{"compound": "cubic ZrO2", "space_group": "Fm-3m", "method": "HSE06@PBE", "calculated electronic band gap [eV]": 5.41, "experimental value": "band gap = 5.8 eV (cubic fluorite, indirect)"}
{"compound": "zincblende TiC", "space_group": "F-43m", "method": "RPBE", "calculated electronic band gap [eV]": 0.52}
{"compound": "AlGa2LuO6", "space_group": "Cm", "system": "(001) biaxial strain, ε = -1.5%", "method": "HSE06@PBE", "calculated electronic band gap [eV]": 4.69}
{"compound": "InScN2", "space_group": "P3m1", "method": "DFT (LDA)", "calculated electronic band gap [eV]": 1.34}
{"compound": "fergusonite NbYO4", "space_group": "C2/c", "system": "at 5 gigapascals", "method": "HSE06@PBE", "calculated electronic band gap [eV]": 5.63, "experimental value": "NbYO4 (C2/c) at ambient pressure: band gap = 4.4 eV (transmittance)"}
{"compound": "HfLi8O6", "space_group": "R-3", "method": "HSE06@PBE", "calculated electronic band gap [eV]": 7.20}
{"compound": "wurtzite MgO", "space_group": "P63mc", "system": "-2.4% uniaxial strain along [1-100], other dimensions held", "method": "PBE0@PBE", "calculated electronic band gap [eV]": 5.98, "experimental value": "unstrained MgO (Fm-3m): band gap = 7.7 eV (approximate)"}
{"compound": "InAl2N3", "space_group": "P-3m1", "method": "mBJ", "calculated electronic band gap [eV]": 3.32}